Computed values

SevenNet-l3i5 (machine-learned potential) gives Co3Ag2Cu2 in I4mm a cell volume per atom of 13.6 Å^3/atom. PBEsol predicts that barium metaniobate in Pmma (+1.6% biaxial strain in the (010) plane) has a cell volume per atom of 14.3 Å^3/atom. As measured, unstrained BaNb2O6 (P21/c) has a volume of 13.86 Å³/atom (diffraction). MEAM (force field) predicts that TiPd2 in I4/mmm (+3% uniaxial strain along [100]) has a cell volume per atom of 15.1 Å^3/atom. HSE06 predicts that LaPdSi2 in Cmcm has a cell volume per atom of 19.5 Å^3/atom. r2SCAN gives Ga7NP3As3 in R3m (at 3 GPa) a cell volume per atom of 19.4 Å^3/atom. PBEsol predicts that Ru2PdNi3GeSi2 in Amm2 (Amm2 order with 67% unlike pairs) has a cell volume per atom of 12.2 Å^3/atom. MACE-MPA-0 (machine-learned potential) predicts that alpha-CdSO4 in Pmn21 has a cell volume per atom of 12.8 Å^3/atom. As measured, it has a volume of 12.12 Å³/atom (diffraction). PBEsol gives VMoCr2C2 in Pm a cell volume per atom of 10.5 Å^3/atom. PET-MAD-S 1.6 (machine-learned potential) gives barium molybdate(VI) in I41/a (at 16 GPa) a cell volume per atom of 14.0 Å^3/atom. r2SCAN+rVV10 gives Ta4MoS10 in R3m a cell volume per atom of 19.2 Å^3/atom. MACE-MPA-0 (machine-learned potential) gives beta-gallium(III) nitride a cell volume per atom of 11.7 Å^3/atom. As measured, GaN (P63mc) has a volume of 11.52 Å³/atom (diffraction). r2SCAN predicts that Pd3Co in P63/mmc has a cell volume per atom of 14.2 Å^3/atom. MEAM (force field) gives Y8Pd in P-62m (-0.8% biaxial strain in the (0001) plane) a cell volume per atom of 30.5 Å^3/atom. r2SCAN predicts that K2TeBrCl5 in I4mm (+2.4% uniaxial strain along [100]) has a cell volume per atom of 30.6 Å^3/atom. PBEsol gives HfZr3Pb2As2 in P-3m1 (P-3m1 order with 17% unlike pairs) a cell volume per atom of 22.1 Å^3/atom. LDA gives BaSrCl4 in P4/mmm (+1.6% biaxial strain in the (110) plane) a cell volume per atom of 28.4 Å^3/atom. SevenNet-l3i5+D3(BJ) (machine-learned potential) predicts that Se2F in C2/m has a cell volume per atom of 18.8 Å^3/atom. PET-OMat-S (machine-learned potential) gives Ag5Al3 in C2/m a cell volume per atom of 16.9 Å^3/atom. SCAN+rVV10 gives TaWSSe3 in P-3m1 (at 2 GPa) a cell volume per atom of 19.9 Å^3/atom. PET-MAD-S 1.6 (machine-learned potential) gives Fr2TeCl6 in Fm-3m (+1.6% biaxial strain in the (110) plane) a cell volume per atom of 32.2 Å^3/atom. PET-MAD-S 1.6 (machine-learned potential) predicts that Au2CdSiS4 in I-42m has a cell volume per atom of 21.9 Å^3/atom. r2SCAN+rVV10 predicts that C8H4Cr2S8P2 in Cmce has a cell volume per atom of 20.3 Å^3/atom. SCAN gives RbLaSe2 in R-3m a cell volume per atom of 34.1 Å^3/atom. Measurements on RbLaSe2 (R-3m) find a volume of 33.60 Å³/atom (153 K, diffraction). SevenNet-l3i5 (machine-learned potential) gives CsTlRuH6 in F-43m a cell volume per atom of 17.3 Å^3/atom.